Computed values

| crystal | symmetry | system | theory | remark | result | expt. |
|---|---|---|---|---|---|---|
| rhombohedral KTlSn2Br6 | R3, #146 | - | MACE-MPA-0 (machine-learned potential) | without LO-TO splitting | maximum zone-center phonon frequency (no LO-TO splitting) 165 1/cm | - |
| orthorhombic Li2GeSSe2 | Cmc21, #36 | - | HSE | - | atomic volume 22.7 A^3/atom | - |
| trigonal Ti3Ta2NbC6 | P-3m1, #164 | - | r²SCAN | - | formation energy from the elements -0.94 eV per atom | - |
| orthorhombic Rb2Se | Fdd2, #43 | - | r²SCAN | - | low-frequency dielectric constant 7.1 | - |
| trigonal Ca2CdP2 | P3m1, #156 | - | GGA-PBEsol | - | electron band mass 0.11 m0 | - |
| orthorhombic Ga2STe2 | Imm2, #44 | at 2 GPa | HSE | - | calculated energy band gap 2.17 eV | - |
| Ni2B | I4/mcm | +2% biaxial strain in the (001) plane, other dimensions held | HSE03 | without LO-TO splitting | maximum zone-center phonon frequency (no LO-TO splitting) 409 1/cm | - |
| Be4Si3CN8 | C2 | - | HSE | - | calculated energy band gap 4.91 eV | - |
| tetragonal Pd8Ga | I4/mmm, #139 | - | HSE | - | calculated energy band gap 0.00 eV | - |
| cubic ZrNi2In | Fm-3m, #225 | on the lattice of TiNi2In | r²SCAN | without LO-TO splitting | maximum zone-center phonon frequency (no LO-TO splitting) 242 1/cm | - |
| Nb2CuCS2 | P3m1 | -1.5% biaxial strain in the (11-20) plane, other dimensions held | rev-vdW-DF2 | - | near-Fermi-level density of states (DOS, window half-width ≈ 0.2 eV) 0.269 states/eV per atom | - |
| chalcopyrite AgAlS2 | I-42d | +2% uniaxial strain along [001] | DD-PBE0 | - | calculated energy band gap 3.37 eV | AgAlS2 (I-42d): band gap = 3.19 eV (the energy of the direct band-edge exciton, at 300 K, by thermoreflectance spectroscopy, on a single crystal) |
| triclinic K3ZnF6 | P-1, #2 | - | HSE | - | incompressibility 35 GPa | - |
| orthorhombic TiNb2 | Cmmm, #65 | - | r²SCAN | - | unit cell dimension a 4.611 angstrom; lattice parameter b 14.01 angstrom; cell length c 3.282 angstrom; mass density 7.323 g/cm³; average nearest-neighbor distance ⟨dNN⟩ 2.810 angstrom | - |
| SrAg2Zn | R3m | - | HSE | - | near-Fermi-level density of states (DOS, window half-width ≈ 0.2 eV) 0.382 states/eV per atom; Fermi velocity averaged over the Fermi surface 8.961 10⁵ m/s | - |
| cubic Cs3SO4Cl | P-43m, #215 | - | DD-RSH-CAM | - | calculated Eg (direct) 8.452 eV | - |
| Hf2Sn2O | P4/mmm | - | BEEF-vdW | - | near-Fermi-level density of states (DOS, window half-width ≈ 0.2 eV) 0.437 states/eV per atom | - |
| tetragonal MnCuZn6 | P4/mmm, #123 | +1% biaxial strain in the (001) plane | HSE | doubtful | E_strain 0.896 meV per atom | - |
| orthorhombic Al2In2N2PAs | Pmm2, #25 | +2% biaxial strain in the (100) plane | DFT-LDA | without LO-TO splitting | maximum zone-center phonon frequency (no LO-TO splitting) 545 1/cm | - |
| orthorhombic TiSiO4 | Cmmm, #65 | at 10 GPa | LDA+U | - | calculated energy band gap 1.41 eV | - |
| monoclinic Rb2MgThSe4 | P2/m, #10 | - | PET-OMat-S (machine-learned potential) | - | formation energy from the elements -1.45 eV per atom | - |
| orthorhombic Ir2NiCoAl4 | Cmmm, #65 | - | r²SCAN | - | atomic volume 12.5 A^3/atom | - |
| Ag2In2GeO6 | C2/m | - | B3LYP | - | calculated energy band gap 2.18 eV | - |
| orthorhombic SrAg2SiS4 | I222, #23 | - | r²SCAN | - | atomic volume 22.0 A^3/atom | - |
| triclinic ZnIn2SSe3 | P1, #1 | - | r²SCAN | - | atomic volume 26.7 A^3/atom | - |
| cubic HfAuIn | F-43m, #216 | +1% biaxial strain in the (001) plane | r²SCAN | - | mass density 12.17 g/cm³; average nearest-neighbor distance ⟨dNN⟩ 2.790 angstrom; min. Au–1NN distance 2.790 angstrom; longest Au bond length in the first coordination shell 2.790 angstrom; εzz (z normal to the (001) plane) -0.991 % | - |
| A15 Nb3Ge | - | - | r²SCAN | doubtful: the cells may differ in a second way, such as a distortion that only some of them made, so their differences needn't come from the stated change | min. Ge–1NN distance 2.877 angstrom | - |
| monoclinic ordered InP0.5Sb0.5 | Cm, #8 | - | r²SCAN | without LO-TO splitting | maximum zone-center phonon frequency (no LO-TO splitting) 311 1/cm | - |
| Ba2SrO3 | Immm | -1.5% uniaxial strain along [010] | rigid-ion Morse (force field) | - | E_strain 1.993 meV per atom; uniaxial stress (tension positive) -2.254 GPa | - |
| orthorhombic Y2ZrP3 | Fmmm, #69 | - | HISS+SOC | - | calculated energy band gap 0.00 eV | - |
| trigonal NaHf2N3 | P-3m1, #164 | -0.5% biaxial strain in the (0001) plane | PET-MAD-S 1.6 (machine-learned potential) | without LO-TO splitting | maximum zone-center phonon frequency (no LO-TO splitting) 634 1/cm | - |
| C2HgN2 | I-42d | at 0.5 GPa | HSE06+D3(BJ) | - | lowest q = 0 optical phonon frequency ν_opt (minus sign if imaginary) 39.69 1/cm | - |